We ran revPBE+D3 on rhombohedral HgGaTe2 (mercury gallium telluride) (R-3m, #166) and found that its calculated Eg is 0.0 eV.
When cubic BaIrO3 (barium iridium oxide) (Pm-3m, #221) is calculated with PBEsol, the DOS near EF (about ±0.2 eV) is 0.822 states/eV per atom, the Voigt–Reuss–Hill shear modulus is 68.73 GPa, the VRH-averaged elastic modulus E is 183.4 GPa, the C11 is 261.7 GPa, the C12 is 145.3 GPa and the C44 is 76.83 GPa.
We ran r2SCAN on tetragonal GaBP2 (P-4m2, #115) (on the lattice of InBP2) (remark: without LO-TO splitting) and found that its highest Γ-point phonon frequency is 595 1/cm.
When cubic Cu2Te is calculated with PBE, the heat of formation is 0.1 eV/atom. When Cu2Te (phase not stated) is measured, the formation enthalpy is -10 kcal/mol, or -0.145 eV/atom (298 K).
When RbLiTa2O6 (Pmm2) (-1% uniaxial strain along [100]) is calculated with PBEsol, the largest Li–ligand distance in the first coordination shell is 2.079 angstrom and the mean transverse strain ε_trans is 0.248 %.
When rhombohedral ordered Ba0.5Sr0.5F2 (R-3m, #166) is calculated with optB88-vdW, the heat of formation is -4.4 eV/atom.
When orthorhombic Mo4IrPt3 intermetallic (Pmm2, #25) (-2.25% biaxial strain in the (001) plane) is calculated with PBE, the DOS near EF (about ±0.2 eV) is 0.524 states/eV per atom.
When rocksalt HfN is calculated with r2SCAN, the mean atomic volume is 12 Å³ per atom. When HfN (Fm-3m) is measured, the volume is 11.53 Å³/atom (diffraction).
We ran r2SCAN on tetragonal Ba2ZrPbO6 (barium zirconium lead oxide) (P4/mmm, #123) and found that its hole effective mass (harmonic mean over directions) is 0.625 m_e.
We ran PET-OMAD-S (machine-learned potential) on orthorhombic PbSnF4 (lead tin fluoride) (C222_1, #20) (-2% biaxial strain in the (010) plane) and found that its mean atomic volume is 17 Å³ per atom.
We ran PBE on H2CoSeO5 (C2/c) (-2% biaxial strain in the (001) plane) and found that its mean atomic volume is 11 Å³ per atom.
When Cd5S3Se2 (R3m) is calculated with PBEsol, the density is 5.186 g cm⁻³, the mean NN distance is 2.547 angstrom, the cell parameter a is 4.196 angstrom, the c is 51.42 angstrom and the avg. NN distance at the Cd site (4 neighbors) is 2.571 angstrom.
We ran PBEsol on trigonal Pd2CuSn intermetallic (P3m1, #156) (at 8 GPa) and found that its mean atomic volume is 15 Å³ per atom.
When rocksalt TiN is calculated with CHGNet 0.3.0 (machine-learned potential), the mean atomic volume is 10 Å³ per atom. In experiments on TiN (Fm-3m), the volume is 9.49 Å³/atom (diffraction).
We ran SevenNet-0 (machine-learned potential) on tetragonal ZnBi2TiO6 (zinc bismuth titanium oxide) (P4mm, #99) and found that its mean atomic volume is 14 Å³ per atom.
We ran MACE-MPA-0 (machine-learned potential) on antifluorite Rb2S (Fm-3m) and found that its lowest optical phonon frequency at Γ (imaginary shown as negative) is 76.18 1/cm.